Fe1 Mn12 Sr1 [No. 226] by PBE → largest local spin magnetic moment μ_spin 0.010 Bohr magnetons
C2 Mn1 Ni1 O6 [No. 148] by r²SCAN+rVV10 → largest local spin magnetic moment μ_spin 4.208 Bohr magnetons
B3 C1 V16 Y4 [No. 187] by PBE → largest local spin magnetic moment μ_spin 0.000 Bohr magnetons
Al1 La2 O6 Ru1 [No. 87], under uniaxial strain of +2.4% in the [001] direction by HSE03 (remark: doubtful: the cells may be in different spin or electronic states, so their differences needn't come from the stated change) → largest local spin magnetic moment μ_spin 0.634 Bohr magnetons
wolframite nickel tungsten oxide, moments aligned ferromagnetically by mBJ → largest local spin magnetic moment μ_spin 1.777 Bohr magnetons; vs observed: NiWO4 (P2/c): ordered moment = 2.25 μB (single crystal, for Ni, single-crystal neutron diffraction)
Eu1 S2 Sr1 [No. 123] by PBE+U → largest local spin magnetic moment μ_spin 6.727 Bohr magnetons
Ag4 Cu3 F12 Fe1 [No. 2] by r2SCAN → largest local spin magnetic moment μ_spin 4.240 Bohr magnetons
nickel titanium trioxide (NiTiO3) [No. 161] by revPBE → largest local spin magnetic moment μ_spin 1.462 Bohr magnetons; vs observed: NiTiO3 (trigonal, R-3): ordered moment = 2.2 μB (for Ni, 4.2 K)
manganomanganic oxide (Mn3O4) [No. 227], under an applied pressure of 8 GPa by PBEsol → largest local spin magnetic moment μ_spin 3.445 Bohr magnetons; vs observed: Mn3O4 (hausmannite, I41/amd) at ambient pressure: ordered moment = 3.05 μB (for Mn, 29 K, octahedral B site)
Cr2 La1 O8 Sr3 [No. 38] by PBE+U → largest local spin magnetic moment μ_spin 2.870 Bohr magnetons
BiFeO3 [P4mm], at 1 GPa by LDA → largest local spin magnetic moment μ_spin 3.555 Bohr magnetons; vs observed: BiFeO3 (R3c) at ambient pressure: ordered moment = 3.8 μB (for Fe, approximate)
FeAl2F9 [P-3m1], +2% biaxial strain in the (0001) plane, other dimensions held by PBE → largest local spin magnetic moment μ_spin 4.184 Bohr magnetons, average in-plane stress (tensile positive) 4.671 GPa